- Ba2UCoO6 (Fm-3m): PBEsol+SOC magnetization M 0.30 μ_B/atom
- WCrO3 (R-3c, #167): LDA+U magnetization M 0.92 μ_B/atom
- L12 Ni3Pt (Pm-3m, #221), moments aligned ferromagnetically: DFT (r2SCAN) magnetization M 0.70 μ_B/atom [expt.: Ni3Pt (Cu3Au type (L1_2), ordered, Pm-3m): saturation moment per atom = 0.38 μB (annealed, ordered; extrapolated to 0 K)]
- europium tantalate (EuTaO4) (C2/c, #15): DFT (r2SCAN) magnetization M 1.00 μ_B/atom
- MoMnF5 (C2/c): DFT (r2SCAN) magnetization M 0.29 μ_B/atom
- CrLiSe2 (R-3m, #166): OFR2 magnetization M 0.75 μ_B/atom
- MgFe2B2 (I4/mmm): SOGGA11 magnetization M 0.00 μ_B/atom
- AlFeMn2Ta2 (Cmcm, #63): DFT (PBEsol) magnetization M 0.48 μ_B/atom
- V3FeAl2C2 (P3m1): DFT (PBEsol) magnetization M 0.22 μ_B/atom
- HfMnF6 (Fm-3m, #225), ↑↑↓↓: r2SCAN0 magnetization M 0.00 μ_B/atom
- CoFe2ScC (P4/mmm, #123): r2SCAN+SOC magnetization M 1.04 μ_B/atom
- C6H16CoN10O8 (P-1, #2), +3.6% (001) biaxial strain: r2SCAN+rVV10 magnetization M 0.07 μ_B/atom
- MnGe (P213), spins parallel: DFT (PBEsol) magnetization M 0.94 μ_B/atom [expt.: MnGe (cubic B20 (FeSi type), P213): saturation moment per atom = 1 μB (ceramic, high-field magnetisation)]
- Hg3Cr (I4/mmm, #139): hybrid DFT (HSE06) (remark: not the ground state) magnetization M 0.00 μ_B/atom
- manganese aluminum (MnAl) (P4/mmm, #123), -1.5% uniaxial deformation along [110]: PBEsol+SOC magnetization M 1.13 μ_B/atom
- Mn2CoSc3 (P4/mmm, #123): PBEsol+SOC magnetization M 0.69 μ_B/atom
- WCr4C4N (R-3m, #166): DFT-LDA magnetization M 0.59 μ_B/atom
- Mn4SiC2As (P-6m2, #187): DFT (PBEsol) (remark: not the ground state) magnetization M 0.84 μ_B/atom
- VTi2S2Se4 (P3m1, #156), with the lattice vectors of Nb2VS2Se4: mBEEF magnetization M 0.11 μ_B/atom
- Mn4C2PSe (P-6m2, #187): BEEF-vdW magnetization M 1.02 μ_B/atom
- CdGdAsO (P4/nmm, #129), -2.4% (001) biaxial strain: r2SCANh magnetization M 1.75 μ_B/atom
- Mg6MnO8 (Fm-3m): DFT (r2SCAN) magnetization M 0.20 μ_B/atom
- Zn4FeSc2Ge2 (I4/mmm, #139), with the lattice vectors of Sc2FeAl4Ge2: DFT-LDA magnetization M 0.20 μ_B/atom
- InNiTlF6 (P312, #149): DD-RSH-CAM magnetization M 0.22 μ_B/atom
- Co2PtGa3 (P4/mmm), on the lattice of Ru2PtGa3: WC magnetization M 0.21 μ_B/atom
- CoPt2TiGe2 (P-6m2, #187): DFT-LDA magnetization M 0.06 μ_B/atom
- dicobalt boride (Co2B) (I4/mcm, #140), +1% uniaxial deformation along [110]: PBEsol+SOC magnetization M 0.59 μ_B/atom [expt.: Co2B (I4/mcm): net moment = 0.54 μB/atom (at a low temperature, by magnetometry, on a single crystal)]
- Pu2SOCl2 (P-4m2, #115): DFT (PBEsol) magnetization M 1.67 μ_B/atom
- chromium diarsenide (CrAs2) (Pnn2, #34), at 2.5 gigapascals: DFT (PBEsol) magnetization M 0.00 μ_B/atom
- Gd2BiO2 (I4/mmm): hybrid DFT (HSE06) magnetization M 2.80 μ_B/atom
- CoFe3Ir4Sr8 (R3m, #160), with the lattice vectors of Sr8Ir4CoPt3: rVV10 magnetization M 0.61 μ_B/atom
- Cs2MnF5 (P4/mmm), +1% biaxial strain in the (001) plane: DFT-LDA (remark: not the ground state) magnetization M 0.50 μ_B/atom